Calculated properties

Calculations on Mn3Sm2Sb4S12 [No. 12] with HSE06 yield a ΔHf of -1.01 eV per atom.
With LAK, we obtain for Co2TiSi [Fm-3m] a net magnetic moment μ of 0.50 μB/atom. When it is measured, the saturation moment per atom is 0.49 μB (L2_1).
With PBE, we obtain for hexagonal ErSi2 a ΔHf of -0.49 eV per atom.
With r²SCAN0, we obtain for orthorhombic PbSrO3 an average volume per atom of 14.3 Å3/atom. Measurements on PbSrO3 (Pnma) find a volume of 14.54 Å³/atom (diffraction).